Calculated properties

crystal & space group & system & theory & remark & result & measured \\
\hline
BeAg₂GeTe₃Se & P1 & - & HSE & - & volume 27.2 Å^3/atom & - \\
LaZnGa₂ & P4/mmm & - & GGA-PBEsol & - & lowest zone-center optical phonon frequency (negative if imaginary) 13.59 1/cm & - \\
Ga₆P₂As₃Sb & P4̄m2 & biaxially strained by +1% in the (001) plane & GGA-PBEsol & - & volume 22.9 Å^3/atom & - \\
BaTiF6 & Cmme & - & GGA-PBEsol & - & calculated electronic band gap 4.13 eV & - \\
TiAgZnGa & P4mm & - & GGA-PBEsol & - & DOS near EF (about ±0.2 eV) 0.435 states/eV per atom; average band velocity magnitude at EF 4.600 10⁵ m/s; G_VRH 47.57 GPa; Hill-averaged Young's modulus 126.0 GPa; C11 183.0 GPa; C12 73.91 GPa & - \\
SnGe₂O₆ & Ima2 & same cell size and shape as SnSi₂O₆ & GGA-PBEsol & without LO-TO splitting & highest phonon wavenumber at q = 0 (without LO–TO splitting) 1016 1/cm & - \\
Ba₃Bi₂O₅Se & P4/mmm & same cell size and shape as Ba₃In₂O₅Se & r²SCAN & without LO-TO splitting & highest phonon wavenumber at q = 0 (without LO–TO splitting) 544 1/cm & - \\
Rb₂PbF₂Cl₂ & I4/mmm & - & GGA-PBEsol & without LO-TO splitting & highest phonon wavenumber at q = 0 (without LO–TO splitting) 196 1/cm & - \\
Sn₃Ge₃Pb₂ & R3m & - & PET-OMAD-S (machine-learned potential) & - & lowest zone-center optical phonon frequency (negative if imaginary) 24.51 1/cm & - \\
MgZn₂Se₃ & P6₃mc & - & BLYP+SOC & doubtful: it includes the strain energy of another functional's geometry & enthalpy of formation -0.96 eV/atom & - \\
Ta₅V & Cmmm & biaxially strained by +0.75% in the (010) plane & WC & - & DOS near EF (about ±0.2 eV) 1.482 states/eV per atom & - \\
rock-salt InN & Fm3̄m & - & DFT-LDA & - & volume 12.2 Å^3/atom & InN (P63mc): volume = 15.39 Å³/atom (diffraction) \\